Simulation summary

Within EAM (force field), tetragonal Ti4CoCu8Al3 (space group P4/mmm) (under an applied pressure of 12 GPa) is found to have a mean atomic volume of 12.8 Å3/atom.

trigonal In4B2P5Sb (space group P3m1) was studied in DFT-PBEsol, where its mean atomic volume equals 21.7 Å3/atom.

cubic Hf4BC3 (space group Pm-3m) was studied in DFT-PBEsol, where its mean atomic volume equals 12.6 Å3/atom.

tetragonal CaPdAgSn2 (space group I-4m2) was studied in DFT-PBEsol, where its mean atomic volume equals 23.1 Å3/atom.

Within DFT-HSE06, 4H-carborundum is found to have a mean atomic volume of 10.3 Å3/atom. When SiC (R3m) is measured, the volume is 10.33 Å³/atom (diffraction).

hexagonal tantalum diboride was studied in DFT-PBEsol, where its mean atomic volume equals 9.0 Å3/atom. In experiments on it, the volume is 8.81 Å³/atom (diffraction).

Within DFT-PBEsol, rhombohedral La2CdPtO6 (space group R-3) (uniaxially strained by -2.4% along [1-100]) is found to have a mean atomic volume of 13.5 Å3/atom.

Within vdW-DF-cx, chalcopyrite CuBSe2 is found to have a mean atomic volume of 16.7 Å3/atom.

Within DFT-PBEsol, tetragonal Ti4AgAl5 (space group P4/mmm) (uniaxially strained by +0.8% along [001]) is found to have a mean atomic volume of 15.8 Å3/atom.

Bi2SiN2O2 (space group P-3m1) was studied in SCAN, where its mean atomic volume equals 16.8 Å3/atom.

Within DFT-PBEsol, monoclinic Ca2NiGe2 (space group C2/m) is found to have a mean atomic volume of 20.2 Å3/atom.

Within DFT-r2SCAN, MoCo4Al5 (space group P4/mmm) (-3% biaxial strain in the (100) plane) is found to have a mean atomic volume of 11.7 Å3/atom.

orthorhombic Ta3Mo5 (space group Imm2) (under an applied pressure of 8 GPa) was studied in HSE12s, where its mean atomic volume equals 15.8 Å3/atom.

monoclinic Au2CuGa4 (space group C2/m) (under an applied pressure of 1 GPa) was studied in DFT-PBEsol, where its mean atomic volume equals 17.0 Å3/atom.

Within DFT-PBEsol, Ca3Nb2O8 (space group R-3m) is found to have a mean atomic volume of 14.2 Å3/atom.

Within r²SCAN+D3(BJ), trigonal NbMo3Se6Te2 (space group P3m1) (under an applied pressure of 2 GPa) is found to have a mean atomic volume of 21.1 Å3/atom.